Calculated properties

[B3LYP] BaGe₃Te₄ (#6), biaxially strained by -0.75% in the (100) plane: theoretical lowest direct bandgap = 1.441 eV
[DFT (r2SCAN)] In₂AlTe₄ (#82): V/N = 36.5 Å³/atom
[DFT (r2SCAN)] YZnSn (#194), biaxially strained by -0.5% in the (0001) plane: density of states N(E) averaged over approximately E_F ± 0.2 eV = 0.441 states/eV per atom, mean in-plane normal stress in the tension-positive convention = -0.440 GPa
[PET-MAD-S 1.6 (machine-learned potential)] InAl₄BAs₆ (#8): V/N = 22.2 Å³/atom
[MACE-MPA-0+D3(BJ) (machine-learned potential)] Cs₄CrS₄ (#121): B_0 = 16 GPa
[LAK] CSe2 (P-3m1): density of states N(E) averaged over approximately E_F ± 0.2 eV = 0.568 states/eV per atom, mean carrier speed at the Fermi energy = 6.255 10⁵ m/s
[DFT (PBEsol)] BaMg₂Au₃ (#123): shear modulus (VRH average) = 27.71 GPa, isotropic Young's modulus in the Voigt–Reuss–Hill (VRH) scheme = 72.96 GPa, elastic stiffness constant C11 = 78.83 GPa, elastic stiffness constant C12 = 49.56 GPa, elastic stiffness constant C13 = 56.19 GPa, elastic stiffness constant C33 = 140.3 GPa
[DFT (PBEsol)] VMoSiC₃ (#156): magnetic moment per atom = 0.02 μ_B/atom
[DFT (r2SCAN)] EuMgAl₃ (#119): transverse elastic wave velocity in the polycrystal = 3.313 km/s, Debye temperature Θ_D from the average sound velocity = 387.0 K
[PET-MAD-S 1.6 (machine-learned potential)] TiRuAl (#38): V/N = 15.3 Å³/atom
[PET-OMat-S (machine-learned potential)] WCu₇ (#225): V/N = 12.6 Å³/atom
[MACE-MPA-0 (machine-learned potential)] Li₂RhGa (#216): lowest zone-centre optic mode frequency (negative when imaginary) = 166.1 cm^-1
[DFT-LDA] ordered Zr₀.₇₅Ti₀.₂₅Sb (#156): density of states N(E) averaged over approximately E_F ± 0.4 eV = 0.575 states/eV per atom
[DFT (r2SCAN)] NbVO₅ (#9), uniaxial strain ∥ [010]: +3%, transverse dimensions constant: average nearest-neighbour interatomic distance = 1.777 angstrom, shortest O–neighbor distance in the first coordination shell = 1.628 angstrom, d_max from O to its first coordination shell = 2.174 angstrom
[DFT (PBEsol)] CaGeTe₂ (#123): B_0 = 47 GPa
[PET-OMat-S (machine-learned potential)] W₂Fe₃Sb (#194): elastic stiffness constant C44 = 65.80 GPa, polycrystalline Poisson's ratio ν (Hill average) = 0.334, longitudinal sound speed in the polycrystalline material = 4.869 km/s, transverse elastic wave velocity in the polycrystal = 2.429 km/s, Debye temperature Θ_D from the average sound velocity = 338.2 K
[DFT (PBEsol)] Ta₃MoN₂ (#164), P-3m1-ordered, unlike-pair fraction 25%: V/N = 12.9 Å³/atom
[DFT (PBEsol)] ordered Zr₀.₅Ti₀.₅O₂ (#113), +1% [001] uniaxial strain: unit-cell edge length a = 4.706 angstrom, lattice parameter c = 6.261 angstrom, mass per unit volume = 4.864 g/cm³, average nearest-neighbour interatomic distance = 1.976 angstrom, shortest Ti–neighbor distance in the first coordination shell = 1.944 angstrom, d_max from Ti to its first coordination shell = 2.005 angstrom [experimental value: unstrained Zr0.5Ti0.5O2 (orthorhombic, Pbcn): density = 5.15 g/cm³ (theoretical density from unit cell)]
[MACE-MPA-0 (machine-learned potential)] pentacopper silicide (Cu₅Si) (#189): V/N = 11.9 Å³/atom
[HLE17] SbAl₇P₂As₆ (#6): electron effective mass = 0.39 mₑ
[DFT (r2SCAN)] Pt₃Pb₇ (#229): V/N = 25.5 Å³/atom
[OFR2] Ag₂Cu₃ (#166): density of states N(E) averaged over approximately E_F ± 0.2 eV = 0.290 states/eV per atom
[DFT (PBEsol)] ordered In₀.₅Al₀.₅P₀.₅As₀.₅ (#25): V/N = 24.0 Å³/atom
[r2SCAN+rVV10] 2H-molybdenum(IV) telluride, applied [11-20]–[0001] shear of +1.5%: theoretical lowest direct bandgap = 1.085 eV [experimental value: unstrained MoTe2 (P63/mmc): smallest direct gap = 1.06 eV (spectroscopic ellipsometry)]